Computed values

## PbTiO3 [R-3]
DFT-r2SCAN results
calculated least direct gap: 2.94 eV

## CuS2Zn [R3m]
DFT-r2SCAN results
volume: 18.4 Å³/atom

## AuBiCa [F-43m], (110) face
DFT-PBE results
work function: 3.53 eV

## tetragonal BW, (001) face
DFT-r2SCAN results
surface energy: 2.72 J/m2

## Br2O2U [R-3m], (0001) face
r2SCAN+rVV10 results
ionization energy: 8.06 eV

## AlMg2O5Sc [P6_3/mmc]
G0W0@r2SCAN results
calculated excess of the least direct gap over the band gap by G0W0, before the exciton: 0.00 eV

## silicon grown at 610 °C under a hydrogen partial pressure of 10^0 bar with indium and tin concentrations of 10^16.1 and 10^20 cm⁻³ respectively
HSE with exchange set by host (25% Si, 33% Ge) results
log10 of the holes per cm³: 16.00
acceptor level: 0.131 eV

## Ga2SeTeZr2 [P4mm]
r2SCAN+rVV10 results
net moment: 0.00 μB/atom

## Ce2CoGe [Pmmn], (001) face
RPBE results
remark: on (001), nearest to Ce
energy of NH3's fragments side by side in RPBE: -0.74 eV

## Pd5Rb [P6/mmm], (10-10) face
DFT-PBE results
work function: 2.99 eV

## CuLiNb2S4 [R-3m]
DFT-HSE06 results
band gap by HSE06: 0.82 eV

## Br2Pb [P-3m1]
a fit to the RPA's screening (on r2SCAN's bands) results
inverse range of the screening: 1.13 Å⁻¹

## CdGeI3 [P-31m]
r2SCAN+D4 results
density: 4.92 g/cm³
energy above competing phases: 266 meV/atom

## As2Na2Zr [P-3m1], face: (0 0 1)
r2SCAN, with faces that a learned potential relaxed and DFT didn't results
formation energy of a 5 nm particle, from slabs that a learned potential relaxed and DFT didn't: -0.715 eV per atom

## LiNbO3-type MgTiO3 [R3c]
DFT-r2SCAN results
volume: 10.2 Å³/atom
measured: MgTiO3 (R-3): volume = 10.25 Å³/atom (diffraction)

## BaC4Cs2Mg2O12 [P-3m1]
HSE06+D3 results
calculated least direct gap: 5.61 eV
density: 3.99 g/cm³
energy above competing phases: 30 meV/atom

## Er5Pt3 [I4/mcm]
DFT-r2SCAN results
remark: 4f moments left out
largest atomic moment: 0.12 μB
magnetisation: 0.09 T
size of the spin polarisation at Fermi level: 11 %
lead of parallel spins over the best other order: 16 meV per magnetic atom

## As2Fe2Sr [I4/mmm]
DFT-r2SCAN results
calculated band gap: 0.00 eV

## Nb-doped MoTe2 (10^18.5 cm⁻³) grown at 650 °C with an anion share of 0.3
VASP (PBEsol) results
log10 of the holes per cm³: 18.37
supersaturation: -0.791 eV

## aluminum-doped germanium with a dopant concentration of 10^20.35 cm⁻³, grown at 650 °C under a hydrogen partial pressure of 10^−1 bar and subsequently annealed at 300 °C
VASP (PBEsol with hybrid band edges) results
remark: in holes, at the solubility limit
log10 of the doping limit per cm³: 20.16

## In7Rh3 [Im-3m]
DFT-r2SCAN results
density: 8.85 g/cm³
energy above competing phases: 44 meV/atom
cohesive energy: 3.68 eV/atom
states at Fermi level: 0.50 per eV per atom

## CSn2Ta2 [R-3m]
DFT-PBE results
density: 10.53 g/cm³
energy above competing phases: 141 meV/atom
cohesive energy: 6.32 eV/atom
states at Fermi level: 0.55 per eV per atom

## thin H–Ge1Si2–H layer carrying 2.2×10¹³ excess electrons per square centimeter under 2.5% compression
VASP (PBE, rigid bands) results
Stark shift of the gap: 89 meV
gate voltage: 2.77 V
capacitance-equivalent thickness: 1.67 nm

## Li2PbPd [F-43m]
DFT-r2SCAN results
net moment: 0.00 μB/atom

## HgMgO7P2 [C2]
DFT-r2SCAN results
volume: 11.7 Å³/atom

## BCNiTh [P4/nmm], (111) face
RPBE results
adsorption energy of N by RPBE: -0.58 eV
adsorption energy of O by RPBE: -1.02 eV
adsorption energy of N less that of O by RPBE: 0.44 eV

## BiLiO6Te [R3]
optB86b-vdW results
volume: 13.7 Å³/atom

## Pt/Ir/Ru(0001) at −2% strain, 150 °C
RPBE harmonic vibrations results
M-CO stretch of atop CO: 494 cm⁻¹

## Ta-doped WSe2 (10^20.7 cm⁻³) grown at 900 °C with an anion share of 0.5
VASP (PBEsol) results
remark: in holes, at the solubility limit
log10 of the doping limit per cm³: 21.10

## LaN7P2Si2 [Pmn2_1], (110) face
DFT-r2SCAN results
surface energy: 1.90 J/m2

## Rh3Ag overlayer on the Rh(111) substrate at 0 °C
Our DFT code (PBE) results
d-band centre: -1.82 eV
lowest exchange energy with the second layer: 0.82 eV
CO adsorption energy: -2.00 eV
C-O stretch of atop CO: 2016 cm⁻¹

## AlAsO3 [R-3]
r2SCAN+rVV10 results
net moment: 0.00 μB/atom